We ran SCAN on trigonal GaB$_2$P$_3$ (space group P3m1, trigonal) and found that its formation energy is -0.2 eV per atom.

We ran GGA-PBEsol on tetragonal ordered InAs$_{0.875}$Sb$_{0.125}$ (space group P$\bar{4}$m2, tetragonal) and found that its formation energy is -0.2 eV per atom.

We ran GGA-PBEsol on LaN2 (space group I4/mmm) and found that its formation energy is -1.0 eV per atom.

When orthorhombic aluminum hydride (space group Immm, orthorhombic) is calculated with rev-vdW-DF2, the formation energy is 0.0 eV per atom. As measured, AlH3 (R-3c) has a formation enthalpy of -9.899 kJ/mol (powder, DSC).

We ran HSE06 hybrid DFT on rhombohedral GeBi$_2$Se$_4$ (space group R3m, rhombohedral) (remark: doubtful: it includes the strain energy of another functional's geometry) and found that its formation energy is -0.3 eV per atom.

When hexagonal TaZr$_2$ (space group P6/mmm, hexagonal) is calculated with DFT-LDA, the formation energy is 0.1 eV per atom.

We ran DFT-LDA on trigonal Ba$_2$CaSe$_3$ (space group P$\bar{3}$m1, trigonal) and found that its formation energy is -2.0 eV per atom.

When rhombohedral Al$_4$BN$_5$ (space group R3m, rhombohedral) is calculated with r2SCAN meta-GGA, the formation energy is -1.4 eV per atom.

When Ca6Mg2C (space group Fm-3m) is calculated with SOGGA, the formation energy is 0.0 eV per atom.

When tetragonal NbRu$_2$RhAl$_2$ (space group P4mm, tetragonal) is calculated with HSE06 hybrid DFT, the formation energy is -0.9 eV per atom.

We ran r2SCAN meta-GGA on rhombohedral scandium aluminate (space group R$\bar{3}$, rhombohedral) and found that its formation energy is -3.6 eV per atom.

We ran DFT-LDA on YAuZnIn (space group F-43m) and found that its formation energy is -0.6 eV per atom.

When Ba2RhNbO6 (space group Fm-3m) is calculated with WC (remark: doubtful: it includes the strain energy of another functional's geometry), the formation energy is -2.5 eV per atom.

When monoclinic Y$_4$HfZrZn$_6$ (space group C2/m, monoclinic) is calculated with DFT-LDA (remark: doubtful: it includes the strain energy of another functional's geometry), the formation energy is -0.3 eV per atom.

We ran r2SCAN meta-GGA on monoclinic Mo$_2$TiS$_5$Se (space group Cm, monoclinic) (remark: doubtful: it includes the strain energy of another functional's geometry) and found that its formation energy is -1.0 eV per atom.

We ran HSE06 hybrid DFT on hexagonal MoVSe$_4$ (space group P$\bar{6}$m2, hexagonal) (remark: doubtful: it includes the strain energy of another functional's geometry) and found that its formation energy is -0.8 eV per atom.

We ran GGA-PBEsol on monoclinic In$_2$AlGaS$_2$Te$_2$ (space group Pm, monoclinic) and found that its formation energy is -0.4 eV per atom.

We ran PET-OMat-S (machine-learned potential) on Pd2Si (space group Immm) and found that its formation energy is -0.5 eV per atom. In the lab, Pd2Si (P-62m) shows a formation enthalpy of -240 kJ/mol (298 K).

We ran GGA-PBEsol on PbSiCSn (space group R3m) and found that its formation energy is 0.6 eV per atom.

When tetragonal Rb$_2$PBr$_5$ (space group I4mm, tetragonal) is calculated with r2SCAN+D3(BJ) (remark: doubtful: it includes the strain energy of another functional's geometry), the formation energy is -1.4 eV per atom.

When TiZnSb (space group P4/nmm) is calculated with DFT-LDA, the formation energy is -0.2 eV per atom.

We ran SevenNet-0 (machine-learned potential) on orthorhombic In$_3$AsS$_2$ (space group Immm, orthorhombic) and found that its formation energy is -0.4 eV per atom.

When BaSrGe (space group F-43m) is calculated with DFT-LDA, the formation energy is -0.5 eV per atom.

We ran OFR2 on tetragonal TaAgCo$_2$ (space group P4/mmm, tetragonal) and found that its formation energy is 0.0 eV per atom.

We ran WC on monoclinic CdIn$_2$Te$_2$Se$_2$ (space group C2, monoclinic) (remark: doubtful: it includes the strain energy of another functional's geometry) and found that its formation energy is -0.4 eV per atom.

When hexagonal VTiGe (space group P$\bar{6}$2m, hexagonal) is calculated with r2SCAN meta-GGA, the formation energy is -0.4 eV per atom.

We ran GGA-PBEsol on orthorhombic SnHfSi$_2$O$_8$ (space group Cmmm, orthorhombic) and found that its formation energy is -2.6 eV per atom.

When SrAu4Ag (space group F-43m) is calculated with r2SCAN meta-GGA, the formation energy is -0.4 eV per atom.

We ran r2SCAN meta-GGA on rhombohedral Cd$_4$Zn$_3$S$_5$Te$_2$ (space group R3m, rhombohedral) and found that its formation energy is -0.7 eV per atom.

When rhombohedral CdHg$_3$S$_2$Te$_2$ (space group R3m, rhombohedral) is calculated with vdW-DF2, the formation energy is -0.1 eV per atom.

When rhombohedral BaPdZnAl (space group R3m, rhombohedral) is calculated with r2SCAN meta-GGA, the formation energy is -0.5 eV per atom.

We ran r2SCAN meta-GGA on tetragonal Sc$_3$TiAu$_4$ (space group P4/mmm, tetragonal) and found that its formation energy is -0.7 eV per atom.